Computed values

With G₀W₀@r²SCAN, with r²SCAN's spin-orbit correction, we obtain for Cs3YBi2Se6 in C2/m (light: 520, lifetime: 1, gap: G0W0, bands: semilocal) a calculated band gap in the cell of 2.17 eV.
With r²SCAN+rVV10, we obtain for the chromium zinc phosphide CrZn$_3$P$_4$ in P$\bar{1}$ a volume of 17 Å³/atom.
With spin-polarised G₀W₀@HSE06 (with r²SCAN+U's spin-orbit coupling added), we obtain for CuMn(CO$_3$)$_2$ in P2$_1$/c a splitting of the conduction edge between the spins by G0W0 from HSE06 with spin-orbit coupling of 0.00 eV, a band gap by G0W0 from HSE06 with spin-orbit coupling of 4.64 eV and a margin from the conduction edge up to the lowest empty d level by G0W0 from HSE06 with spin-orbit coupling of 0.00 eV.
With r²SCAN fit to orders, we obtain for Li$_2$Sc$_3$Cr$_3$O$_6$(CO$_3$)$_4$ in P$\bar{1}$ (transition: Néel) a mean-field Néel temperature by the fit to orders of 559 K, a Curie-Weiss temperature by the fit to orders of -902 K, a magnon bandwidth by the fit to orders of 105 meV and a magnon speed by the fit to orders of 7.7 km/s.
Calculations on the scandium aluminum zirconium oxide ScAlZrO$_5$ in Pbam (without spin polarization) with r²SCAN+U yield a volume of 11 Å³/atom.
Experimentally, Al0.5Ga1.5O3 (alloy, monoclinic beta, C2/m) has a band gap of 5.15 eV (film, XPS energy loss onset). With HSE06 hybrid DFT, we obtain for the gallium aluminum oxide Ga$_3$AlO$_6$ in P$\bar{1}$ a calculated least direct gap of 4.66 eV.
Calculations on the cobalt iron oxide CoFe$_3$O$_6$ in R3 with HSE06 hybrid DFT yield a calculated band gap of 2.9 eV.
With r2SCAN meta-GGA, we obtain for Mn$_2$HgCd intermetallic in P4/mmm an energy above competing phases of 40 meV/atom and a states at Fermi level of 0.30 per eV per atom.
As measured, ZnAl2Se4 (I-4) has a density of 4.37 g/cm³ (direct experimental density, not x-ray). With r2SCAN meta-GGA, we obtain for the zinc aluminum selenide ZnAl$_2$Se$_4$ in Imma a density of 4.81 g/cm³, an energy above competing phases of 139 meV/atom and a cohesive energy of 3.53 eV/atom.
With r2SCAN meta-GGA, we obtain for Rb$_2$K$_2$ZrPo$_4$ in I4$_1$/acd a magnetic moment of 0.0 μB/atom.
With r2SCAN meta-GGA, we obtain for the barium ruthenium phosphide Ba$_3$Ru$_2$P$_4$ in P2$_1$ a density of 5.19 g/cm³, an energy above competing phases of 44 meV/atom, a cohesive energy of 4.69 eV/atom and a states at Fermi level of 0.24 per eV per atom.
Calculations on the lead yttrium zirconium oxide PbY$_2$ZrO$_6$ in R3 with r²SCANh yield a calculated least direct gap of 4.42 eV, a density of 6.54 g/cm³ and an energy above competing phases of 82 meV/atom.